DFT results

Task: estimate the DFT (PBEsol) result for a slab cut parallel to the (112̄0) plane of BaSn₅ (about 8 Å thick, with Au for the outermost Sn).
Answer: work function 3.76 eV

Task: estimate the DFT (r2SCAN) result for a (110)-oriented surface of Fe₃Sn in Fm3̄m (6.3 Å film).
Answer: work function 4.52 eV

Task: estimate the hybrid DFT (HSE06) result for a sheet of Sn3Ge3H2 (with F for the outermost H) (remark: doubtful: the step to a band edge, which was taken from another method's bands, may not hold here).
Answer: work function 6.84 eV

Task: estimate the DFT (PBEsol) result for a (112̄0)-oriented surface of ZnSnPAs in R3m (6.2 Å film).
Answer: work function 5.18 eV

Task: estimate the DFT (r2SCAN) result for a slab cut parallel to the (001) plane of NiCu₆ (about 8 Å thick ({311} on the underlying cubic axes)).
Answer: work function 4.55 eV

Task: estimate the DFT (LDA) result for a sheet of 1T-CrTe2 in P-3m1 (4 layers).
Answer: work function 5.36 eV

Task: estimate the DFT (r2SCAN) result for a (010)-oriented surface of costibite cobalt sulfoantimonide in Pmn2₁ (9.6 Å film).
Answer: work function 4.32 eV

Q: What does DFT (r2SCAN) give for P(S) (site 3 of 5) in a sheet of HfSn₂S₅Se (6.67% P) (remark: doubtful)?
A: The work function is 6.50 eV.

Task: estimate the AM05 result for a (101̄0)-oriented surface of CoNi in R3̄m (4.2 Å film).
Answer: work function 4.34 eV

Task: estimate the WC result for a (110)-oriented surface of NiCu in C2/m (7.1 Å film).
Answer: work function 4.31 eV

Q: What does r2SCAN+rVV10 give for a (001)-oriented surface of rock-salt thorium nitride (7.7 Å film)?
A: The work function is 2.48 eV.
When ThN (Fm-3m) is measured, the work function is 3.1 eV.

Task: estimate the DFT (r2SCAN) result for a slab cut parallel to the (100) plane of TaTiSi₂ (about 10 Å thick (on the ordered crystal's own axes), with W for the outermost Ti).
Answer: work function 4.26 eV

Q: What does DFT (r2SCAN) give for the (11-20) surface of Mo3CrN4 in P-6m2 (4.2 Å film) (remark: doubtful)?
A: The work function is 4.08 eV.

Task: estimate the DFT (PBEsol) result for the (001) surface of Ru3Co in C2/m (9.1 Å film).
Answer: work function 4.91 eV

Q: What does DFT (r2SCAN) give for the (100) surface of Hf2CSi in Pmn21 (4.8 Å film)?
A: The work function is 3.57 eV.

Q: What does DFT (PBEsol) give for a (010)-oriented surface of GeSi₄C in Cm (5.4 Å film)?
A: The work function is 5.09 eV.

Q: What does DFT (PBE) give for a (112̄0)-oriented surface of MoSiC₂ in R3m (9.3 Å film)?
A: The work function is 4.57 eV.

Q: What does rSCAN give for Ta(Nb) in a sheet of NbWS₂Te₂ (25% Ta) (remark: doubtful)?
A: The work function is 4.95 eV.

Q: What does DFT (PBE) give for the (10-10) surface of SiC in P63/mmc (9.9 Å film)?
A: The work function is 5.99 eV.
In the lab, SiC (phase not stated) shows a work function of 4.4 eV.

Task: estimate the DFT (LDA) result for a 2D sheet of SnSTe in Pm (2 layers) (remark: doubtful).
Answer: work function 5.75 eV

Q: What does WC give for a (010)-oriented surface of ZrTiN₂ in Pmmn (8.8 Å film)?
A: The work function is 2.47 eV.

Q: What does DFT (PBE) give for the (001) surface of TiGeSi in C2/c (8.7 Å film)?
A: The work function is 3.81 eV.

Task: estimate the DFT (LDA) result for a (112̄0)-oriented surface of FeCoSi₄ in R3̄m (7.6 Å film) (remark: doubtful).
Answer: work function 5.07 eV

Q: What does DFT (PBE) give for a (110)-oriented surface of Ta₃Mo₃N₄ in P4mm (6.5 Å film)?
A: The work function is 3.62 eV.

Task: estimate the DFT (PBE) result for a (111)-oriented surface of face-centered cubic gold (11.8 Å film).
Answer: work function 5.22 eV
In experiments on it, the work function is 5.31 eV (fcc, (111) face).

Q: What does DFT (PBE) give for the (110) surface of Nb in Im-3m (18.5 Å film)?
A: The work function is 4.51 eV.
In experiments on the (110) surface of Nb (Im-3m), the work function is 4.63 eV ((110) face).

Q: What does DFT (LDA) give for the (110) surface of Pt2Mo-type VNi2 in Immm (4.1 Å film)?
A: The work function is 4.81 eV.

Q: What does DFT (r2SCAN) give for the (001) surface of NiAl2 in Immm (4.0 Å film)?
A: The work function is 4.20 eV.

Q: What does DFT (r2SCAN) give for the (001) surface of MnP-type NiSi in Pnma (11.0 Å film)?
A: The work function is 4.46 eV.
Experimentally, NiSi (Pnma) has a work function of 4.7 eV.

Task: estimate the DFT (PBE) result for the (110) surface of ZrSi2 in Cmcm (7.1 Å film).
Answer: work function 3.10 eV
In the lab, ZrSi2 (Cmcm) shows a work function of 3.95 eV.

Task: estimate the PW91 result for a slab cut parallel to the (100) plane of Pt₂GeSi (about 8 Å thick ({110} on the underlying tetragonal axes), with Ta for the outermost Ge).
Answer: work function 4.74 eV

Q: What does DFT (r2SCAN) give for a (111)-oriented surface of awaruite (FeNi₃) (8.1 Å film)?
A: The work function is 5.10 eV.